According to r²SCAN, the (100) surface of MnAlSi (P4/nmm) (9.5 Å film) has a calculated band-gap energy of 0.00 eV. At the WC level, a (0 0 1) slab of tetragonal Sr8Ag (#139) (slab thickness = 6.6 Å) shows a density of states N(E) averaged over approximately EF ± 0.2 eV of 0.699 states/eV per atom. According to PBEsol, neutral interstitial Sb in trigonal Ca3Cu2Mn2Sb4 (#164) (33-atom host supercell, chemical potentials taken from the elemental phases) (remark: doubtful) has a defect formation energy of 0.36 eV. According to PBEsol, monoclinic BaCaZn2Sn2 (#12) has an atomic volume of 26.3 Å³/atom. According to PBEsol, a Hg dopant on an Au site (next to 2 Au, 2 In and 6 Ni) in monoclinic Ni2Au2In (#15) (1/12 substitution) has a ΔE_sub of 0.19 eV. At the r2SCAN+SOC level, a (1 1 0) slab of tetragonal SrMg4 (#87) (slab thickness = 20.3 Å) shows a work function φ of 3.77 eV. At the N12-SX level, a (0001) slab of hexagonal TiZn3 (#194) (slab thickness = 4.3 Å) shows a density of states N(E) averaged over approximately EF ± 0.2 eV of 0.521 states/eV per atom. At the PBEsol level, orthorhombic Rb2Pt3Se4 (#69) shows a GH of 7.97 GPa, a VRH-averaged elastic modulus E of 21.35 GPa and a Poisson's ratio (Hill) of 0.340. At the HSE06 level, a (0 0 1) slab of orthorhombic WMo4Ge10 (#69) (slab thickness = 11.7 Å) shows a calculated band-gap energy of 0.00 eV. At the PBEsol+DMFT level, neutral O in an interstitial position in tetragonal W2MnB2 (#127) (calculated in a cell of 30 atoms) (remark: not the ground state) shows a largest persistent d-electron local moment in the paramagnet of 1.725 μ_B and a largest equal-time local magnetic moment of any d shell of 2.409 μ_B. At the r²SCAN level, a (10-10) slab of hexagonal Sc6RhAs2 (#189) (slab thickness = 6.3 Å) shows a specific surface energy of 0.98 J m-2. According to r²SCAN, trigonal IrCo4Ni3 (#156) has a bulk elastic modulus of 226 GPa. At the MVS level, Mo3Ir (Pm-3n) shows a density of states N(E) averaged over approximately EF ± 0.4 eV of 1.033 states/eV per atom. At the BLYP level, a (1 1 0) slab of tetragonal V3Ni2 (#139) (slab thickness = 3.5 Å) shows a work function φ of 3.39 eV. At the r²SCAN level, cubic KAg3ZrS4 (#215) shows a bulk elastic modulus of 35 GPa. According to rev-vdW-DF2, a sheet of CoRe2O8 (P-3m1) (2 layers) has a calculated band-gap energy of 0.00 eV. According to HSE06, a (1 0 1) slab of tetragonal Lu2Au2Sn (#136) (slab thickness = 10.5 Å) has a density of states N(E) averaged over approximately EF ± 0.2 eV of 0.375 states/eV per atom. At the r²SCAN level, CaRh6As4 (P-6m2) shows a length of lattice vector a of 7.231 Å and a unit-cell edge length c of 3.769 Å. When it is measured, a = 7.201, c = 3.755 Å (diffraction). At the HSE06 level, a (11-20) slab of rhombohedral Ca2BiSb (#160) (slab thickness = 4.9 Å) shows an ionisation energy of 4.16 eV. According to HISS, a (1 0 1) slab of tetragonal Zr2Sn (#140) (slab thickness = 8.7 Å) has a work function φ of 3.57 eV. According to HSE06, a (10-10) slab of hexagonal La3CoGa3Ge2 (#189) (slab thickness = 12.4 Å) has a density of states N(E) averaged over approximately EF ± 0.2 eV of 0.225 states/eV per atom, a spin polarization ratio near the Fermi energy of 18.25 % and a maximum atom-resolved spin moment of 1.359 μ_B. According to r2SCAN+D3(BJ), a freestanding sheet of monoclinic InRhBr6 (#5) (layer count 1) has a formation enthalpy of -0.94 eV/atom. According to PBEsol, a neutral Ge vacancy in orthorhombic Ti5Ge2Si (#69) (calculated in a cell of 32 atoms) has a density of states N(E) averaged over approximately EF ± 0.4 eV of 1.108 states/eV per atom. At the HSE06 level, a (11-20) slab of rhombohedral ZnAl4As4Se (#160) (slab thickness = 6.0 Å) shows a ⟨dNN⟩ of 2.416 Å, a slab thickness between the outermost nuclei of 4.461 Å and a minimum distance between any two atoms of 2.348 Å.